{"formula": "CdLa3O", "sg": "Pm-3m", "case": "+2% uniaxial strain along [110]", "xc": "PBEsol", "remark": "doubtful", "density of states within about 0.2 eV of the Fermi level [states/eV per atom]": 0.676}
{"formula": "monoclinic AgYTe2", "sg": "C2/m", "xc": "r2SCAN", "hole mass (harmonic mean over directions) [m_e]": 0.256}
{"formula": "tetragonal AlLiSe2", "sg": "I-42d", "xc": "PBEsol", "calculated band gap [eV]": 2.91, "observed": "AlLiSe2 (Pna21): band gap = 3.6 eV (powder, optical band gap)"}
{"formula": "tetragonal Al3Pt2", "sg": "I4/mmm", "xc": "r2SCAN", "volume [Å³/atom]": 14.7}
{"formula": "rhombohedral SnMn2ZnO6", "sg": "R3", "xc": "HSE06", "magnetic moment [μB/atom]": 0.80}
{"formula": "tetragonal Hf3CN2", "sg": "I4/mmm", "xc": "r2SCAN", "density of states within about 0.2 eV of the Fermi level [states/eV per atom]": 0.222, "Drude plasma energy (mean over directions) [eV]": 6.683, "Drude plasma energy (in the basal plane) [eV]": 7.458, "Drude plasma energy (along c) [eV]": 4.770, "resistivity times mean free path, ρλ (mean over directions) [10⁻¹⁶ Ω m²]": 10.72, "resistivity times mean free path, ρλ (in the basal plane) [10⁻¹⁶ Ω m²]": 8.786}
{"formula": "hexagonal Ti2N", "sg": "P63/mmc", "xc": "HSE12s+SOC", "density of states within about 0.2 eV of the Fermi level [states/eV per atom]": 0.701}
{"formula": "hexagonal Al2AuAgO4", "sg": "P-6m2", "case": "uniaxially strained by +2% along [0001]", "xc": "r2SCAN", "energy relative to the unstrained cell [meV/atom]": 6.167, "uniaxial stress, positive in tension [GPa]": 8.969}
{"formula": "tetragonal NbGaO4", "sg": "I-4m2", "xc": "PET-OMat-S+D3(BJ) (machine-learned potential)", "remark": "without LO-TO splitting", "highest zone-center phonon [cm-1]": 663}
{"formula": "monoclinic Ga4Mo2Ti5Hf", "sg": "C2/m", "case": "+1.6% (001) biaxial strain", "xc": "PBEsol", "remark": "without LO-TO splitting", "highest zone-center phonon [cm-1]": 292}
{"formula": "HfZr2RuN4", "sg": "I4/mmm", "xc": "PET-OMat-S (machine-learned potential)", "lowest optical phonon at the zone centre (negative if imaginary) [cm⁻¹]": -105.6}
{"formula": "monoclinic Ni2Ir3", "sg": "C2/m", "xc": "HSE06", "formation energy [eV/atom]": 0.07}
{"formula": "delafossite PdRhO2", "xc": "r2SCAN", "density of states within about 0.2 eV of the Fermi level [states/eV per atom]": 0.145}
{"formula": "orthorhombic Ga3PtPd2Zr3Li3", "sg": "Imm2", "xc": "PET-OMat-S+D3(BJ) (machine-learned potential)", "shear modulus (Hill average) [GPa]": 64.66, "Young's modulus (Hill average) [GPa]": 166.3, "highest zone-centre vibration of the computed cell [cm⁻¹]": 417.7, "energy of mixing from LiZrPtGa and LiZrPdGa in the F-43m structure [meV/atom]": -0.264, "Poisson's ratio (Hill average)": 0.286, "longitudinal speed of sound in a polycrystal [km/s]": 5.116}
{"formula": "trigonal ReNb2ZrS8", "sg": "P3m1", "case": "(0001) in-plane biaxial strain of +1.6%, no out-of-plane cell relaxation", "xc": "HSE06+D3(BJ)", "calculated band gap [eV]": 0.00}
{"formula": "tetragonal In2Zn5S8", "sg": "I-4m2", "xc": "r2SCAN", "hole mass (harmonic mean over directions) [m_e]": 0.581}
{"formula": "rhombohedral Ga7NAs6", "sg": "R3", "xc": "GFN1-xTB (tight binding)", "volume [Å³/atom]": 22.0}
{"formula": "trigonal InLuY2Mg2", "sg": "P-3m1", "xc": "HSE06", "volume [Å³/atom]": 26.5}
{"formula": "orthorhombic AlGa2BP4", "sg": "Amm2", "xc": "rev-vdW-DF2", "volume [Å³/atom]": 18.4}
{"formula": "1T-SiTe2", "sg": "P-3m1", "xc": "r2SCAN+rVV10", "remark": "doubtful", "density of states within about 0.2 eV of the Fermi level [states/eV per atom]": 0.402}
{"formula": "rhombohedral SnInRhBa", "sg": "R3m", "xc": "r2SCAN", "density of states within about 0.2 eV of the Fermi level [states/eV per atom]": 0.648, "mean Fermi velocity [10⁵ m/s]": 4.584, "Drude plasma energy (mean over directions) [eV]": 3.942, "Drude plasma energy (in the basal plane) [eV]": 4.282, "Drude plasma energy (along c) [eV]": 3.151, "resistivity times mean free path, ρλ (mean over directions) [10⁻¹⁶ Ω m²]": 17.46}
{"formula": "Na2SiS3", "sg": "Cmc21", "xc": "MACE-MPA-0 (machine-learned potential)", "remark": "without LO-TO splitting", "highest zone-center phonon [cm-1]": 539}
{"formula": "HfTa2N", "sg": "P4/nmm", "case": "at 4 GPa", "xc": "r2SCAN", "density of states within about 0.2 eV of the Fermi level [states/eV per atom]": 0.610}
{"formula": "Rb2ThAu2Te4", "sg": "C2/m", "case": "on the lattice of K2ThAu2Te4", "xc": "PBEsol", "remark": "doubtful", "mean distance from the Rb site to its 10 nearest neighbours [Å]": 3.747}
{"formula": "orthorhombic SrCsI3", "sg": "Cmcm", "xc": "HSE06", "calculated smallest direct gap [eV]": 4.877}
{"formula": "rhombohedral Nb3Ta4", "sg": "R-3m", "xc": "PBEsol+DMFT", "largest lasting moment of a d shell in the paramagnet [μB]": 0.133, "largest instantaneous moment of a d shell [μB]": 1.736, "mass enhancement of the quasiparticles": 1.055}
{"formula": "monoclinic TaCaBa2S6", "sg": "C2/m", "xc": "r2SCAN", "mean distance from the S site to its first shell of neighbours [Å]": 2.430}
{"formula": "monoclinic MgAg2GeSeTe3", "sg": "Cm", "xc": "r2SCAN", "volume [Å³/atom]": 30.4}
{"formula": "monoclinic ZnHgCdMg2Se5", "sg": "Cm", "xc": "SevenNet-l3i5 (machine-learned potential)", "volume [Å³/atom]": 27.6}
{"formula": "monoclinic ScZnCuSe3", "sg": "Cm", "xc": "LDA", "calculated smallest direct gap [eV]": 1.182}
{"formula": "tetragonal AgBaNaGeSe4", "sg": "I-4", "xc": "optB88-vdW", "calculated smallest direct gap [eV]": 1.192}
{"formula": "rhombohedral Al2Fe5", "sg": "R-3m", "xc": "EAM (force field)", "volume [Å³/atom]": 12.6}